{"formula": "BaCa₂P₂ (barium calcium phosphide)", "sg": "No. 164", "xc": "r2SCAN", "calculated smallest valence-to-conduction band gap at the same k-point [eV]": 1.823}
{"formula": "silver aluminum selenide", "sg": "No. 156", "case": "uniaxial strain ∥ [11̄00]: +0.75%", "experimental value": "unstrained AgAlSe2 (I-42d): band gap 2.55 eV", "xc": "GW (G0W0 from HSE06)", "calculated smallest valence-to-conduction band gap at the same k-point [eV]": 2.338}
{"formula": "Ba₃Al₃Ge₂SbO₁₄", "sg": "No. 150", "case": "at the lattice parameters of Ba₃Ga₃Ge₂SbO₁₄", "xc": "PBEsol", "calculated smallest valence-to-conduction band gap at the same k-point [eV]": 3.545}
{"formula": "FrLi₃S₂ (francium lithium sulfide)", "sg": "No. 164", "xc": "DD-PBE0", "calculated smallest valence-to-conduction band gap at the same k-point [eV]": 5.143}
{"formula": "NaMg₄Sb₃ (sodium magnesium antimonide)", "sg": "No. 123", "case": "at 2 gigapascals", "xc": "GW (G0W0 from HSE06)", "calculated smallest valence-to-conduction band gap at the same k-point [eV]": 1.344}
{"formula": "CdBiSbTe", "sg": "R3m", "xc": "LDA", "remark": "doubtful: the gap is so narrow that the bands may be crossed or inverted", "calculated smallest valence-to-conduction band gap at the same k-point [eV]": 0.560}
{"formula": "Mg₂Zn₂SeTe₃", "sg": "No. 8", "xc": "vdW-DF3-opt2", "calculated smallest valence-to-conduction band gap at the same k-point [eV]": 1.201}
{"formula": "ScAl₂N₃ (scandium aluminum nitride)", "sg": "No. 119", "xc": "mBJ", "calculated smallest valence-to-conduction band gap at the same k-point [eV]": 3.759}
{"formula": "In₂Ga₃Al₂P₇ (indium gallium aluminum phosphide)", "sg": "No. 160", "xc": "vdW-DF-C09", "calculated smallest valence-to-conduction band gap at the same k-point [eV]": 0.982}
{"formula": "chalcopyrite cadmium germanium phosphide", "case": "biaxially strained by -1% in the (001) plane", "experimental value": "unstrained CdGeP2 (I-42d): band gap 1.72 eV", "xc": "HSE06", "calculated smallest valence-to-conduction band gap at the same k-point [eV]": 1.759, "energy difference ΔE with respect to the unstrained lattice [meV/atom]": 1.478, "average in-plane stress (tensile positive) [GPa]": -1.066}
{"formula": "ordered AlAs₀.₂Sb₀.₈", "sg": "No. 160", "case": "shear strain of +1.5% between the [0001] and [112̄0] directions", "xc": "HSE06", "calculated smallest valence-to-conduction band gap at the same k-point [eV]": 1.103, "energy difference ΔE with respect to the unstrained lattice [meV/atom]": 0.601, "shear stress component [GPa]": 0.458}
{"formula": "yttrium(III) selenide", "sg": "No. 12", "case": "biaxially strained by +1.5% in the (001) plane", "xc": "HSE06", "calculated smallest valence-to-conduction band gap at the same k-point [eV]": 2.508, "energy difference ΔE with respect to the unstrained lattice [meV/atom]": 3.537, "average in-plane stress (tensile positive) [GPa]": 1.279}
{"formula": "Sb₂SSeTe", "sg": "No. 11", "case": "(010)-plane biaxial strain: +3%, cell clamped out of plane", "xc": "rVV10", "remark": "doubtful: the gap is so narrow that the bands may be crossed or inverted", "calculated smallest valence-to-conduction band gap at the same k-point [eV]": 0.295}
{"formula": "MgC2", "sg": "C2/m", "xc": "HSE06", "calculated smallest valence-to-conduction band gap at the same k-point [eV]": 4.829}
{"formula": "intermetallic CsLiAuBi", "sg": "No. 40", "xc": "CAM-B3LYP", "calculated smallest valence-to-conduction band gap at the same k-point [eV]": 2.951}
{"formula": "CdHgZn₂S₄ (cadmium mercury zinc sulfide)", "sg": "No. 8", "xc": "HSE06", "calculated smallest valence-to-conduction band gap at the same k-point [eV]": 2.030}
{"formula": "ScAlWO₆ (scandium aluminum tungsten oxide)", "sg": "No. 163", "xc": "HSE06", "calculated smallest valence-to-conduction band gap at the same k-point [eV]": 4.382}
{"formula": "germanium monohydride", "sg": "No. 166", "xc": "CAM-B3LYP", "calculated smallest valence-to-conduction band gap at the same k-point [eV]": 4.173}
{"formula": "GaAl₂N₃ (gallium aluminum nitride)", "sg": "No. 156", "case": "uniaxial strain ∥ [0001]: -1%", "experimental value": "GaAl2N3 (alloy, P63mc): band gap 4.87 eV (film, optical transmittance and reflectance)", "xc": "r2SCAN0", "calculated smallest valence-to-conduction band gap at the same k-point [eV]": 5.502}
{"formula": "ordered AlAs₀.₂₅Sb₀.₇₅", "sg": "No. 38", "xc": "PBEsol0", "calculated smallest valence-to-conduction band gap at the same k-point [eV]": 1.766}
{"formula": "RbHS", "sg": "P21/m", "case": "+1.5% biaxial strain in the (010) plane", "xc": "PBEsol", "calculated smallest valence-to-conduction band gap at the same k-point [eV]": 2.997}
{"formula": "AlSiS", "sg": "No. 166", "xc": "rev-vdW-DF2", "calculated smallest valence-to-conduction band gap at the same k-point [eV]": 1.336}
{"formula": "In₄SnO₈ (indium tin oxide)", "sg": "No. 12", "case": "uniaxial strain ∥ [001]: -2.4%", "xc": "DD-RSH-CAM", "calculated smallest valence-to-conduction band gap at the same k-point [eV]": 4.132}
{"formula": "lanthanum zirconate", "sg": "No. 12", "xc": "HSE06", "calculated smallest valence-to-conduction band gap at the same k-point [eV]": 5.739}
{"formula": "Lu₄SiGe₃O₁₄", "sg": "No. 166", "xc": "r2SCAN", "calculated smallest valence-to-conduction band gap at the same k-point [eV]": 4.683}
{"formula": "rocksaline MgMoN₂", "xc": "HSEsol", "calculated smallest valence-to-conduction band gap at the same k-point [eV]": 2.372}
{"formula": "PbCdSSe", "sg": "No. 12", "xc": "PBEsol", "calculated smallest valence-to-conduction band gap at the same k-point [eV]": 0.882}
{"formula": "InGaSTe₂", "sg": "No. 9", "case": "biaxially strained by -1% in the (001) plane", "xc": "HSE06", "calculated smallest valence-to-conduction band gap at the same k-point [eV]": 2.114}
{"formula": "MgCd₅Se₂Te₄", "sg": "No. 156", "xc": "HSE06", "calculated smallest valence-to-conduction band gap at the same k-point [eV]": 1.287}
{"formula": "AuIn5S4Se4", "sg": "P-42m", "case": "on the lattice of AgIn5S4Se4", "xc": "DD-r2SCANH", "calculated smallest valence-to-conduction band gap at the same k-point [eV]": 1.280}
{"formula": "calcium fluoride", "sg": "No. 225", "case": "input symmetry Immm", "experimental value": "smallest direct gap 11.7 eV (fluorite, single crystal, Γ15-Γ1 interband transition, above exciton peak, reflection spectra)", "xc": "B3PW91", "calculated smallest valence-to-conduction band gap at the same k-point [eV]": 9.985}
{"formula": "MgCdZn2S4", "sg": "Cm", "case": "+0.8% biaxial strain in the (001) plane", "xc": "HISS", "calculated smallest valence-to-conduction band gap at the same k-point [eV]": 3.569}